Simulation summary

We ran CHGNet 0.3.0 (machine-learned potential) on anosovite-type Ta3N5 (ε_biax = -0.5% in the (100) plane) and found that its cell volume per atom is 13 Å³ per atom. When unstrained Ta3N5 (Cmcm) is measured, the volume is 12.82 Å³/atom (diffraction).
We ran DFT (r2SCAN) on intermetallic AgCu7 (space group P-6m2) (pressurized to 9 GPa) and found that its cell volume per atom is 13 Å³ per atom.
When alpha-TeO2 (space group P41212) (-2% uniaxial strain along [001]) is calculated with TM, the cell volume per atom is 14 Å³ per atom. In the lab, unstrained TeO2 (P41212) shows a volume of 14.66 Å³/atom (diffraction).
We ran DFT (r2SCAN) on intermetallic FePt3Ni12 (space group P4/mmm) (pressurized to 4 GPa) and found that its cell volume per atom is 11 Å³ per atom.
We ran DFT (r2SCAN) on Mg3Pb4S7 (space group R-3m) (at 6 GPa) and found that its cell volume per atom is 21 Å³ per atom.
We ran DFT (r2SCAN) on La2Pt4InCd3 (space group P-4m2) and found that its cell volume per atom is 22 Å³ per atom.
We ran DFT (r2SCAN) on rubidium vanadium telluride (Rb3VTe4) (space group I-43m) and found that its cell volume per atom is 42 Å³ per atom.
We ran DFT (PBEsol) on intermetallic SrCa3MgIn3 (space group R-3m) (R-3m chemical order, 25% hetero-pairs) and found that its cell volume per atom is 29 Å³ per atom.